ordered MgS0.75Te0.25 (P3m1, #156) was studied in GGA-PBEsol, where its lowest optical phonon at the zone centre (negative if imaginary) equals 37.13 cm⁻¹.
PtNiCu3 (R3m) (+3% biaxial strain in the (0001) plane) was studied in PET-OMat-S (machine-learned potential), where its volume equals 13 Å³/atom.
Within PET-OMAD-S (machine-learned potential), zinc-blende cadmium telluride (+2.4% biaxial strain in the (001) plane, other dimensions held) is found to have an energy relative to the unstrained cell of 10.16 meV/atom and a mean in-plane stress, positive in tension of 1.851 GPa.
Within GGA-PBE, the lithium scandium cobalt hydride LiScCoH5 (P4/nmm, #129) (remark: doubtful: the gap is so narrow that the bands may be inverted) is found to have a mean electron mass of 0.46 m_e.
Within r2SCAN meta-GGA, tungsten trioxide (P4/nmm, #129) is found to have a shear modulus (Hill average) of 98.77 GPa, a Young's modulus (Hill average) of 248.3 GPa, a Poisson's ratio (Hill average) of 0.257, a longitudinal speed of sound in a polycrystal of 6.618 km/s, a transverse speed of sound in a polycrystal of 3.784 km/s and an elastic Debye temperature of 520.0 K. As measured, WO3 (phase not stated) has a Debye temperature of 380 K (1 to 55 K, calorimetric, heat capacity).
Within GGA-PBE, intermetallic TiVW2 (P2/m, #10) is found to have a density of states within about 0.2 eV of the Fermi level of 1.236 states/eV per atom, a shear modulus (Hill average) of 62.74 GPa, a Young's modulus (Hill average) of 171.6 GPa, a Poisson's ratio (Hill average) of 0.367, a longitudinal speed of sound in a polycrystal of 4.893 km/s and a transverse speed of sound in a polycrystal of 2.241 km/s.
the lithium copper antimonide Li2CuSb (Fm-3m, #225) was studied in PET-MAD-S 1.6 (machine-learned potential), where its elastic constant C11 equals 28.75 GPa, its elastic constant C12 equals 51.66 GPa and its elastic constant C44 equals 50.51 GPa.
ordered Zr0.5Ti0.5O2 (P2/c, #13) was studied in HSE06 hybrid DFT, where its calculated band gap equals 4.4 eV. Measurements on Zr0.5Ti0.5O2 (alloy, Pbcn) find a band gap of 3.65 eV (diffuse reflectance at room temperature).